First-principles data

Q: What does PET-MAD-S 1.6 (machine-learned potential) give for CaY3Au4Li4 (#8)?
A: The bulk modulus is 55 GPa.

Q: What does r2SCAN+D3(BJ) give for VZr2Se2S4 (#12) (remark: doubtful: the cell and its end members may not have kept one structure)?
A: The energy of mixing from VZr2S6 and VZr2Se6 in the P-31m structure is -0.199 meV/atom.

Q: What does GGA-PBEsol give for monoclinic yttrium oxide (#12) (+3.38% shear strain between [100] and [010])?
A: The calculated smallest direct gap is 4.175 eV.
Measurements on unstrained Y2O3 (Ia-3) find a band gap of 5.6 eV (approximate value).

Q: What does r²SCAN give for ordered Hf0.5Ti1.5Cu (#99)?
A: The formation energy is -0.12 eV per atom.

Task: estimate the GGA-PBEsol result for Ga3PAsSb (#8).
Answer: formation energy -0.25 eV per atom

Q: What does PBE0 give for ordered RbSe0.75S0.25 (#156)?
A: The calculated band gap is 2.86 eV.

Task: estimate the GGA-PBEsol result for Ga4AlP2As3 (#160).
Answer: bulk modulus 76 GPa

Q: What does GGA-PBEsol give for SrLaCuGa (F-43m)?
A: The formation energy is -0.21 eV per atom.

Task: estimate the r²SCAN result for K2SeO3 (#164).
Answer: static dielectric constant 10.8

Task: estimate the optB88-vdW result for TiMnAlGa (#139) (remark: doubtful: it includes the strain energy of another functional's geometry).
Answer: energy of mixing from TiMnAl2 and TiMnGa2 in the P4/mmm structure -1.831 meV/atom

Task: estimate the PET-OMAD-S (machine-learned potential) result for zinc-blende ZnSe (F-43m).
Answer: elastic Debye temperature 269.0 K
In the lab, it shows a Debye temperature of 289 K (calorimetric, low-temperature heat capacity).

Q: What does HSE06+D3 give for H2HgNCl (#51) (+1% uniaxial strain along [010])?
A: The lowest optical phonon at the zone centre (negative if imaginary) is 38.24 cm⁻¹.

Task: estimate the HSE result for indium vanadate (#30).
Answer: calculated band gap 3.69 eV

Q: What does GGA-PBEsol give for NiCu2 (#164) (+2.25% uniaxial strain along [11-20], other dimensions held)?
A: The lowest optical phonon at the zone centre (negative if imaginary) is 108.2 cm⁻¹.

Task: estimate the PET-OMAD-S (machine-learned potential) result for Pt2CuZn (#139).
Answer: elastic constant C44 90.62 GPa, Poisson's ratio (Hill average) 0.355, longitudinal speed of sound in a polycrystal 4.188 km/s, transverse speed of sound in a polycrystal 1.986 km/s and elastic Debye temperature 278.9 K

Q: What does LDA give for RaAlO6I (#149)?
A: The volume is 14.5 Å³ per atom.

Task: estimate the GGA-PBEsol result for Al2BiSbTe4 (#10) (on the lattice of Al2BiAsTe4).
Answer: density of states within about 0.2 eV of the Fermi level 0.440 states/eV per atom

Q: What does EAM (force field) give for Ag3CuAl2 (#156)?
A: The volume is 16.3 Å³ per atom.

Q: What does HSE give for MgYAgAu (#139)?
A: The formation energy is -0.51 eV per atom.

Q: What does PET-OMat-S (machine-learned potential) give for wurtzite beryllium selenide (+1.5% shear strain between [1-100] and [11-20])?
A: The mean lattice thermal conductivity at 300 K is 82.28 W/(m K), the lattice thermal conductivity across the c axis at 300 K is 83.30 W/(m K), the lattice thermal conductivity along the c axis at 300 K is 80.23 W/(m K) and the mean lattice thermal conductivity at 300 K with a single isotope of each element is 190.4 W/(m K).

Q: What does HISS give for AuZnAl4 (#141) (on the lattice of NiZnAl4)?
A: The calculated band gap is 0.00 eV.

Task: estimate the GGA-PBEsol result for LiTlC (F-43m).
Answer: lowest optical phonon at the zone centre (negative if imaginary) 319.3 cm⁻¹

Q: What does r²SCAN give for Nb5Mo3 (#123) (at 4.5 GPa)?
A: The lattice constant a is 3.211 Å, the lattice constant c is 12.91 Å, the density is 9.384 g/cm³, the mean distance to the nearest neighbour is 2.755 Å, the shortest distance from Mo to its first shell of neighbours is 2.745 Å and the longest distance from Mo to its first shell of neighbours is 2.784 Å.

Q: What does r²SCAN give for alpha-zinc pyrovanadate (#15) (+3% biaxial strain in the (001) plane, other dimensions held)?
A: The lowest optical phonon at the zone centre (negative if imaginary) is 81.35 cm⁻¹, the mean electronic relative permittivity is 3.980 and the long-wavelength refractive index (mean over directions) is 1.995.